Compound  Space group  System  Functional  Computed band-gap energy [eV]  lab value
cubic GeTe  Fm3̄m  -  PBEsol  0.2  GeTe (distorted rock salt, R3m): band gap = 0.6 eV
TiWNi₂  P4/mmm  -  PBEsol  0.0  -
Ba₂TiSnO₆  Pmm2  -  rSCAN  2.8  -
Li8HfO6  R-3  -  HSE06@PBE  7.3  -
AgTi3Se6  P-3m1  -  LDA  0.0  -
MgCd2Se3  Cmc21  -  PBE  1.2  -
TiMo3N4  P2/m  -1.6% biaxial strain in the (100) plane  r2SCAN  0.0  -
Mn4HgPb  P-6m2  +2.4% biaxial strain in the (10-10) plane, other dimensions held  WC  0.0  -